Calculated properties

formula; space group; functional; computed band gap [eV]; experimental value
Lu₂Si₂O₇; Fd3̄m, no. 227; HSE06 hybrid DFT; 7.0; Lu2Si2O7 (C2/m): optical gap 7.15 eV (10 K, exciton peak in synchrotron VUV luminescence excitation)
Rb₂Te₂; Pbam, no. 55; HSE06 hybrid DFT; 1.6; -
RbIBr2; Pnma; G0W0 with spin-orbit coupling; 3.9; -
Sr2GaSbO6; R3; HSE06 hybrid DFT; 4.9; Sr2GaSbO6 (B-site ordered tetragonal double perovskite, I4/m): band gap 3.83 eV (powder, 300 K, diffuse reflectance)
Ga₂In₆PtO₈; Fm3̄m, no. 225; HSE06 hybrid DFT; 1.6; -
InCuPd₂; P4/mmm, no. 123; GGA-PBEsol; 0.0; -
HfMgF₆; R3̄, no. 148; r2SCAN meta-GGA; 8.5; -
TiSe₂O₆; Pa3̄, no. 205; DD-RSH-CAM with spin-orbit coupling; 5.9; -
RbO₂H; Cmc2₁, no. 36; HSE06 hybrid DFT; 4.7; -
AgNaCl₂; P4/mmm, no. 123; HSE06 hybrid DFT; 2.9; -
zinc-blende SiP; -; r2SCAN meta-GGA; 0.0; SiP (Cmc21): band gap 1.71 eV
WY₆O₁₂; R3̄, no. 148; r2SCAN meta-GGA; 3.5; -